First-principles data

formula, space group, system, functional, remark, result, measured
aragonite calcium carbonate, #62, -, LDA, -, static dielectric constant 9, "static permittivity 8.67 (aragonite, at 1 MHz)"
NdFeO3, Pnma, -, PBE0, 4f moments left out, Fe spin moment 3.98 μ_B, "ordered moment 4.57 μB (for Fe, 43 K, neutron powder diffraction)"
phenacite-type lithium orthomolybdate, -, -, PBEsol, -, theoretical minimum direct energy gap 4.47 eV, -
orthorhombic titanium(III) oxide chloride (TiOCl), #59, -, PBE, from a calculation that gave no moduli, C11 121 GPa; C12 -1.7 GPa; C13 1.3 GPa; C33 2.7 GPa; C44 0.7 GPa; C66 36.9 GPa, -
perovskite calcium metastannate, -, -, r2SCAN+D3, -, unit-cell edge length a 5.669 Å; cell length b 7.869 Å; unit-cell edge length c 5.494 Å, "a = 3.92 Å (perovskite, cubic or pseudocubic cell, on the paper's own axes)"
orthorhombic trichromium dicarbide, -, -, r2SCANh, in its own antiferromagnetic order, total magnetic moment per atom 0.0 μB/atom, -
L12 FeNi3, Pm-3m, -, HSE06, -, heat of formation -0.2 eV atom⁻¹, -
Al2Mo3O12, P21/c, -, HSE06+D3, D3 may have made this false, static dielectric constant 7, -
CsTmZnTe3, Cmcm, on the r2SCAN+rVV10 structure, "G0W0 and the Wannier-Mott model, for the lowest exciton, which may be dark or indirect", with the binding by the Wannier–Mott model; 4f levels left out, theoretical opt. band gap 2.66 eV, -
cubic plumbous fluoride (PbF2), #225, -, MS2, -, atomic volume 17 Å³ per atom, volume 17.46 Å³/atom (diffraction)
triclinic Ba2B10O17, #2, -, optB88-vdW, -, unit-cell edge length a 6.737 Å; cell length b 9.857 Å; unit-cell edge length c 10.022 Å; unit-cell parameter α 77.11 degrees; interaxial angle β 83.29 degrees; unit-cell parameter γ 73.58 degrees, -
rhombohedral gallium(III) fluoride, -, -, BEEF-vdW, -, heat of formation -2.7 eV atom⁻¹, formation enthalpy -1175 kJ/mol
orthorhombic perovskite sodium trifluoromanganate, -, -, PBE+U, -, polycrystalline shear modulus G 25.9 GPa; isotropic modulus of elasticity E 67.6 GPa; isotropic Poisson's ratio 0.304; C11 106 GPa; C12 37.3 GPa; C13 45.2 GPa, -
tetragonal V5Ge3, #140, -, vdW-DF-cx, -, atomic volume 13 Å³ per atom, V5Ge3 (P63/mcm): volume 14.23 Å³/atom (diffraction)
Tl4PbTe3, I4/mcm, -, BEEF-vdW, -, atomic volume 36 Å³ per atom, volume 31.96 Å³/atom (diffraction)
wurtz-kesterite Li2ZnSnSe4, -, structure from r2SCAN relaxation, mTASK, -, theoretical minimum direct energy gap 2.96 eV, "band gap 2.0 eV (powder, diffuse reflectance)"
MgCu2-type cerium dialuminide, -, -, BLYP, -, atomic volume 22 Å³ per atom, volume 21.74 Å³/atom (diffraction)
hexagonal Re2C, #194, -, r2SCAN0, -, bulk modulus B 466 GPa, "bulk modulus 375 GPa (single crystal, single-crystal XRD under compression)"
Cs2KMnF6, Fm-3m, -, r2SCAN0, -, Mn spin moment 3.32 μ_B, -
NH6AsO4, I-42d, -, HSE06+D3, -, theoretical minimum direct energy gap 6.56 eV, -
rock-salt rubidium chloride, -, -, PBEsol, -, atomic volume 35 Å³ per atom, volume 35.60 Å³/atom (diffraction)
hexagonal PtPb, #194, -, optB86b-vdW, -, unit-cell edge length a 4.340 Å; unit-cell edge length c 5.526 Å, "a = 4.258, c = 5.467 Å (anti-NiAs type, 298 K)"
tetragonal Nd4InSbS9, #96, -, SCAN, 4f levels left out, theoretical energy gap 2.6 eV, Nd4InSbS9 (tetragonal): band gap 2.12 eV
CeCo3B2, P6/mmm, -, revTPSS, -, unit-cell edge length a 4.980 Å; unit-cell edge length c 2.987 Å, a = 5.061 Å (298 K)
CsCl-type IrAl, -, -, HSE06+D3, -, unit-cell edge length a 2.948 Å, a = 2.987 Å
CeMoO4Cl, Pc, -, r2SCAN+rVV10, -, atomic volume 15 Å³ per atom, "volume 15.71 Å³/atom (297 K, diffraction)"
WB4, P63/mmc, -, vdW-DF-cx, -, unit-cell edge length a 2.948 Å; unit-cell edge length c 10.995 Å, -
monoclinic SnGeS3, #14, -, vdW-DF3-opt2, -, heat of formation -0.4 eV atom⁻¹, -
monoclinic tin hexaselenohypodiphosphate (Sn2P2Se6), #14, -, revPBE+D3, -, unit-cell edge length a 6.726 Å; cell length b 7.522 Å; unit-cell edge length c 11.455 Å; interaxial angle β 124.41 degrees, "a = 6.808, b = 7.682, c = 11.667 Å (single crystal, 293 K, single-crystal X-ray diffraction, on the paper's own axes)"
C14 TiCr2, #194, -, r2SCAN+D3, -, unit-cell edge length a 4.833 Å; unit-cell edge length c 7.744 Å, "a = 4.932, c = 7.961 Å (MgZn2 type (C14), high-temperature form)"
rock-salt lead monotelluride, -, -, vdW-DF-cx, -, unit-cell edge length a 6.465 Å, a = 6.452 Å (300 K)
monoclinic Y2Mo4O15, #14, -, r2SCANh, -, theoretical energy gap 4.7 eV, "band gap 3.5 eV (monoclinic, powder, UV-vis diffuse reflectance)"